{"formula": "rhombohedral WAs6O12", "sg": "R-3, rhombohedral", "xc": "HSE06 hybrid DFT", "theoretical electronic band gap [eV]": 3.46}
{"formula": "hexagonal MgAlB4", "sg": "P6/mmm, hexagonal", "xc": "r²SCAN+rVV10", "D_calc [g/cm3]": 2.95, "E_hull (compound itself excluded from the hull) [meV/atom]": -29, "cohesive energy per atom [eV per atom]": 5.32, "density of states at the Fermi energy [per eV per atom]": 0.11}
{"formula": "monoclinic PbBi2CdMn4Al2O16", "sg": "Pm, monoclinic", "xc": "r²SCAN+rVV10", "largest atom-resolved magnetic moment [μ_B]": 2.45, "saturation magnetization [T]": 0.00, "energy of the lowest non-ferromagnetic order relative to the ferromagnetic state [meV per magnetic atom]": -6}
{"formula": "tetragonal BaOs2B2", "sg": "I4/mmm, tetragonal", "case": "face: (0 0 1)", "xc": "r2SCAN meta-GGA", "A({001})/A_total from the Wulff construction [%]": 42}
{"formula": "monoclinic Si2O3Cl2", "sg": "C2, monoclinic", "xc": "HSE06 hybrid DFT", "theoretical electronic band gap [eV]": 7.31}
{"formula": "trigonal VSb2I2 (01-14) surface", "sg": "P-3m1, trigonal", "xc": "r²SCAN+rVV10", "E_surf [J/m2]": 0.43}
{"formula": "monoclinic BiInO2F2", "sg": "P2/c, monoclinic", "xc": "r²SCAN+rVV10", "theoretical minimum vertical gap between the valence and conduction bands [eV]": 2.98}
{"formula": "rhombohedral Sr2IrBe", "sg": "R3m, rhombohedral", "xc": "r²SCAN+rVV10", "shear modulus of elasticity [GPa]": 12, "Young's modulus [GPa]": 33}
{"formula": "Mg5InSb4", "sg": "P2/m", "xc": "r2SCAN meta-GGA", "formation energy from the elements [eV per atom]": -0.39}
{"formula": "tetragonal magnesium tin nitride", "sg": "P41212, tetragonal", "xc": "r2SCAN meta-GGA", "atomic volume [Å^3/atom]": 14.5}
{"formula": "tetragonal W2AlB2", "sg": "I-4m2, tetragonal", "case": "V_{Al}⁰", "xc": "r2SCAN meta-GGA", "total magnetic moment difference (cell with one vacancy minus perfect cell) [μ_B]": 0.00}
{"formula": "triclinic aluminum orthoarsenate", "sg": "P-1, triclinic", "xc": "HSE06 hybrid DFT", "theoretical electronic band gap [eV]": 5.59}
{"formula": "orthorhombic K2Mg2Te3", "sg": "Cmme, orthorhombic", "case": "Li_{Mg}", "xc": "the study of a defect (r²SCAN, along one configuration coordinate)", "width of the acceptor-related luminescence band at room temperature [eV]": 0.37, "Huang–Rhys parameter S of the defect center": 19.5}
{"formula": "tetragonal Be2Cl3F", "sg": "I41/acd, tetragonal", "xc": "DFT (PBEsol)", "formation energy from the elements [eV per atom]": -1.92}
{"formula": "monoclinic Nb7Ru6B8", "sg": "Pm, monoclinic", "xc": "r2SCAN meta-GGA", "D_calc [g/cm3]": 8.98, "E_hull (compound itself excluded from the hull) [meV/atom]": 91, "cohesive energy per atom [eV per atom]": 6.88, "density of states at the Fermi energy [per eV per atom]": 0.40}
{"formula": "orthorhombic W2SeS3", "sg": "Pnma, orthorhombic", "xc": "r2SCAN meta-GGA", "magnetization M [μB/atom]": 0.00}
{"formula": "gamma-dinickel orthosilicate", "observed": "formation enthalpy = -1390 kJ/mol (powder, 298.15 K)", "xc": "B3LYP", "formation energy from the elements [eV per atom]": -2.10}
{"formula": "tetragonal Cd2TeS", "sg": "P-4m2, tetragonal", "xc": "HSE06 hybrid DFT", "theoretical minimum vertical gap between the valence and conduction bands [eV]": 1.35, "theoretical E_g (with SOC) [eV]": 1.12, "D_calc [g/cm3]": 5.31, "E_hull (compound itself excluded from the hull) [meV/atom]": 43}
{"formula": "Y3BiO3", "sg": "C2/m", "case": "(10-2) surface", "xc": "r2SCAN meta-GGA", "remark": "perhaps lowered by a distortion", "E_surf [J/m2]": 0.80}
{"formula": "rhombohedral CsBe2ScAl6V2O18", "sg": "R-3m, rhombohedral", "xc": "r2SCAN meta-GGA", "shear modulus of elasticity [GPa]": 44, "Young's modulus [GPa]": 106}
{"formula": "orthorhombic BiSb3O6", "sg": "Pnma, orthorhombic", "xc": "r2SCAN meta-GGA", "area-averaged γ of the equilibrium crystal shape (ECS) [J/m2]": 0.11, "flatness of the crystal's equilibrium form": 1.11, "elongation of the Wulff shape": 1.2, "formation energy of a 5 nm nanoparticle [eV per atom]": -1.355}
{"formula": "triclinic Ag2Cu2MgCdSi2Te8", "sg": "P1, triclinic", "xc": "r²SCAN+rVV10", "shear modulus of elasticity [GPa]": 18, "Young's modulus [GPa]": 48}
{"formula": "triclinic InSnI4", "sg": "P1, triclinic", "case": "compare: mixture", "xc": "PBEsol against the same mixture relaxed again", "E(compound) − E(competing-phase mixture) in PBEsol [meV/atom]": 45}
{"formula": "orthorhombic Hf5Pt2In4 (101) surface", "sg": "Pnma, orthorhombic", "xc": "r2SCAN meta-GGA", "E_surf [J/m2]": 1.69}
{"formula": "Zr2InN MAX phase (10-10) surface", "xc": "r2SCAN meta-GGA", "remark": "on (10−10)", "activation barrier E_a for dissociative adsorption of H2(g) calculated with the r2SCAN functional [eV]": 0}
{"formula": "NaSr4Ca10B5N15", "sg": "P4/m", "xc": "r2SCAN meta-GGA", "formation energy from the elements [eV per atom]": -1.11}
{"formula": "monoclinic germanium(II) selenide", "sg": "Cc, monoclinic", "observed": "GeSe (orthorhombic distorted rocksalt, Pnma): band gap = 1.1 eV", "xc": "HSE06 hybrid DFT", "theoretical electronic band gap [eV]": 0.97}
{"formula": "Ni8CoGe7Te8O48", "sg": "P312", "xc": "r²SCAN+U", "remark": "the magnetic order is undecided", "magnetization M [μB/atom]": 0.12}
{"formula": "tetragonal Co2Pd", "sg": "I4/mmm, tetragonal", "xc": "r2SCAN meta-GGA", "theoretical electronic band gap [eV]": 0.00}
{"formula": "rhombohedral Ta3Au (02-21) surface", "sg": "R-3m, rhombohedral", "xc": "r2SCAN meta-GGA", "E_surf [J/m2]": 2.18}
{"formula": "Hf6Cd4Tl2N3", "sg": "C2/m", "xc": "r2SCAN meta-GGA", "bulk modulus B_0 [GPa]": 117}
{"formula": "hexagonal BaSn3O4", "sg": "P-62c, hexagonal", "xc": "r²SCANh", "theoretical electronic band gap [eV]": 2.45}